Computed values

crystal; space group; method; shear modulus [GPa]; modulus of elasticity [GPa]; Poisson ratio (ν); ρ [g/cc]; bulk modulus B [GPa]; universal elastic anisotropy index; expt.
SiN2; Pa-3; r2SCAN; 369; 820; 0.11; 4.26; 352; 0.08; bulk modulus = 354 GPa
La₂RuRhP₂O₂; P4̄m2, #115; r2SCAN; 61.5; 157; 0.28; 6.89; 111; 0.91; -
CaAu₂GaAl; P4/nmm, #129; r2SCAN; 27.7; 75.1; 0.36; 8.74; 86.9; 0.19; -
Ni5Si; C2/m; r2SCAN; 91.0; 241; 0.32; 8.52; 229; 1.3; -
BaCo2(AsO4)2; R-3; r2SCAN+U; 41.0; 102; 0.24; 5.19; 54.4; 1.3; -
Fe₃CrSn₂(PO₄)₆; R3, #146; r2SCAN+U; 48.9; 128; 0.31; 3.74; 109; 0.34; -
La₂AgZn₃Ge₄; P4̄m2, #115; r2SCAN; 40.0; 103; 0.29; 7.20; 82.2; 0.17; -
PtCuAu₂; P4/mmm, #123; r2SCAN; 35.7; 100; 0.41; 17.4; 181; 1.9; -
Nb₃W; Fm3̄m, #225; r2SCAN; 37.2; 105; 0.42; 11.1; 208; 1.8; -
Ba2MgSn3; Cm; r2SCAN; 21.9; 53.3; 0.22; 5.12; 29.3; 0.60; -
BaAu₂(SO₄)₄; C2/m, #12; r2SCAN; 13.6; 32.7; 0.20; 4.01; 10.6; 4.6; -
ytterbium thioaluminate (YbAl₂S₄); Cccm, #66; r2SCAN; 28.2; 70.4; 0.25; 3.90; 43.8; 0.98; -
Sc5Sb3; Pnma; r2SCAN; 44.4; 112; 0.26; 5.26; 77.7; 0.02; -
Tutton salt Tl₂Zn(SO₄)₂·6H₂O; -; r2SCAN; 9.5; 25.7; 0.35; 3.81; 28.3; 0.98; -
Ba₄As₂P; I4̄2d, #122; r2SCAN+rVV10; 14.6; 38.6; 0.32; 5.08; 35.7; 0.74; -
Er₂Co(SO₄)₂(TeO₃)₂; P1̄, #2; r2SCAN+U; 32.5; 80.5; 0.24; 5.54; 47.2; 1.4; -